Calculated properties

SevenNet-l3i5 (machine-learned potential) predicts that AuCuSn8 intermetallic (C222, #21) (-1.2% biaxial strain in the (100) plane) has an atomic volume of 25.3 Å^3/atom.
TPSS gives Pb2LaTaO6 (C2/m) (remark: doubtful: it includes the strain energy of another functional's geometry) a formation enthalpy of -2.33 eV/atom.
PBEsol gives scandium indium nitride (ScInN2) (P3m1, #156) a min. optical phonon freq. at Γ (imag. as negative) of 121.2 cm^-1, a mean high-frequency relative permittivity of 6.930 and a long-wavelength refractive index n∞ averaged over polarisation directions of 2.632.
PET-OMat-S (machine-learned potential) gives tantalum tungsten carbide (Ta3W2C5) (C2/m, #12) a formation enthalpy of -0.28 eV/atom.
LDA gives BaCdF4 (R-3m) (remark: doubtful) a harmonic average of the effective mass of holes over crystal directions of 5.073 m_0.
Measurements on LaRu4P12 (Im-3) find a = 8.06 Å (powder). r2SCAN gives filled skutterudite LaRu4P12 a lattice parameter a of 8.084 Å, a D_calc of 5.750 g/cm3, an average nearest-neighbour interatomic distance of 2.357 Å, a shortest Ru nearest-neighbour distance of 2.364 Å and a d_max from Ru to its first coordination shell of 2.364 Å.
PBE predicts that iron cobalt boride (FeCoB2) (P21/m, #11) (+1.6% biaxial strain in the (001) plane) has a net magnetization of 0.25 μB per atom.
PET-OMat-S (machine-learned potential) predicts that CaHfAu10 (P6/mmm) (remark: without LO-TO splitting) has a top zone-centre optical mode of 220 cm^-1.
SevenNet-0 (machine-learned potential) gives zirconium niobium nitride (Zr3Nb2N5) (R-3m, #166) a bulk elastic modulus of 287 GPa.
PBE gives scandium iron germanide (ScFe6Ge6) (P6/mmm, #191) (+2.25% shear strain between [1-100] and [11-20]) an average nearest-neighbour interatomic distance of 2.522 Å, a shortest Fe nearest-neighbour distance of 2.481 Å and a d_max from Fe to its first coordination shell of 2.665 Å.
PBE gives a two-dimensional structure of copper fluoride (CuF2) (+1.2% biaxial strain in its plane) an electron affinity χ of 6.85 eV.
Stillinger-Weber (force field) gives Cd4Se2STe (Pmm2, #25) (+3% uniaxial strain along [100], other dimensions held) an energy difference ΔE with respect to the unstrained lattice of 6.828 meV/atom and a uniaxial tensile stress (negative in compression) of 2.560 GPa.
optB88-vdW gives tungsten molybdenum rhenium sulfide (WMo2ReS8) (Pmm2, #25) (+1.5% uniaxial strain along [001]) (remark: doubtful: the average over energy may be far from the value at the Fermi level itself, and can even change the other way) a density of electronic states g(E) within roughly 0.4 eV on either side of the Fermi level of 0.234 states/eV per atom.
PBEsol predicts that hafnium zirconium titanium oxide (Hf2ZrTiO8) (Pm, #6) (-0.8% biaxial strain in the (001) plane) has a lattice parameter a of 5.281 Å, a b of 3.366 Å, a unit-cell edge length c of 7.615 Å, a D_calc of 7.899 g/cm3, an average nearest-neighbour interatomic distance of 2.020 Å and a shortest O nearest-neighbour distance of 1.951 Å.
In the lab, unstrained FeAl (Pm-3m) shows a density of 5.6 g/cm³. PBEsol predicts that CsCl-type FeAl (+1% biaxial strain in the (110) plane) has a D_calc of 5.886 g/cm3, an average nearest-neighbour interatomic distance of 2.464 Å, a shortest Al nearest-neighbour distance of 2.464 Å and a d_max from Al to its first coordination shell of 2.489 Å.
MACE-MPA-0 (machine-learned potential) gives CuRh2Se4 (Fd-3m) (-1.6% biaxial strain in the (001) plane) an energy difference ΔE with respect to the unstrained lattice of 4.286 meV/atom and a mean in-plane stress σ∥ (positive = tensile) of -2.142 GPa.
r2SCAN predicts that a sheet of In3GaSe3S (-2.4% biaxial strain in its plane) (remark: doubtful) has an electron affinity χ of 3.72 eV.
HSE06@PBE predicts that zinc-blende HfC (at 8 GPa) has a calculated Eg^dir of 0.759 eV.
MACE-MPA-0 (machine-learned potential) predicts that K2La2Si3O10 (I4/mmm) (remark: without LO-TO splitting) has a top zone-centre optical mode of 991 cm^-1.
PBE gives Hf2SnSiO8 (Cmm2) (-1.5% biaxial strain in the (010) plane) (remark: doubtful) an energy difference ΔE with respect to the unstrained lattice of 9.070 meV/atom.
PBE gives MnOsPtGa intermetallic (R3m, #160) (+3% uniaxial strain along [0001]) an atomic volume of 14.5 Å^3/atom.
PBEsol gives hafnium zirconium titanium nitride (HfZrTiN3) (P3m1, #156) a lattice parameter a of 3.137 Å, a unit-cell edge length c of 7.636 Å, a D_calc of 9.176 g/cm3, an average nearest-neighbour interatomic distance of 2.191 Å, a shortest Ti nearest-neighbour distance of 2.140 Å and a d_max from Ti to its first coordination shell of 2.184 Å.
PBE predicts that Ti2TaCu3 intermetallic (P3m1, #156) (at 5 GPa) has a calculated energy band gap of 0.00 eV.
PBE gives lead strontium zirconium oxide (PbSrZr2O6) (P4/mmm, #123) (at 3 GPa) a lattice parameter a of 4.152 Å, a unit-cell edge length c of 8.309 Å, a D_calc of 6.646 g/cm3, an average nearest-neighbour interatomic distance of 2.243 Å, a shortest Zr nearest-neighbour distance of 2.068 Å and a d_max from Zr to its first coordination shell of 2.086 Å.